| crystal | symmetry | case | method | remark | result | observed |
|---|---|---|---|---|---|---|
| intermetallic TaWMo₂ | #225 | - | DFT-PBE | - | N(E) within ~0.2 eV of E_F 0.456 states/eV per atom; average Fermi velocity 7.283 10⁵ m/s | - |
| α-tin monoxide | #129 | - | PBE+D3(BJ) | doubtful | N(E) within ~0.2 eV of E_F 0.035 states/eV per atom | - |
| proustite silver thioarsenite | - | - | SCAN | doubtful: it includes the strain energy of another functional's geometry | ΔH_f -0.16 eV atom⁻¹ | formation enthalpy = -121.4 kJ/mol, or -0.1797 eV/atom (powder, 298 K, EMF with solid electrolyte) |
| NiAs-type iron telluride(10-10) slab | - | 7.1 Å slab | DFT-PBE | - | surface energy γ 0.57 J m⁻² | - |
| titanium niobium silicide TiNbSi₄ | #38 | - | DFT-PBEsol | - | N(E) within ~0.2 eV of E_F 0.412 states/eV per atom | - |
| HfO2 | Pca21 | - | rSCAN | doubtful: it includes the strain energy of another functional's geometry | ΔH_f -3.93 eV atom⁻¹ | HfO2 (monoclinic, P21/c): formation enthalpy = -1144.7 kJ/mol (298 K) |
| stannite-type CZTS | - | Sb incorporated on the Sn sublattice, site fraction 1/4 | MACE-MPA-0+D3(BJ) (machine-learned potential) | - | substitutional energy 1.21 eV | - |
| ZrN (zirconium nitride) | - | (10-10)-oriented film, ~8 Å thick | DFT-PBEsol | - | calculated energy band gap 0.00 eV | - |
| Ge₄Si(100) slab | #12 | hydrogen-terminated film, 17.2 Å thick | vdW-DF | - | CBM depth below vacuum 3.76 eV | - |
| Pb₄TeSSe₂(110) slab | #99 | 6.1 Å slab | DFT-PBE | - | valence band maximum below the vacuum level 4.33 eV | - |
| BiSbSTe₂ | #160 | two-dimensional structure, number of layers: 1 | PBE+D3(BJ) | - | hole eff. mass (directional harmonic avg.) 0.281 mₑ | - |
| FeB (iron monoboride) | #63 | (001)-oriented surface, 4.4 Å slab | DFT-PBEsol | - | electron work function 5.11 eV | FeB (Pnma): work function = 3.6 eV |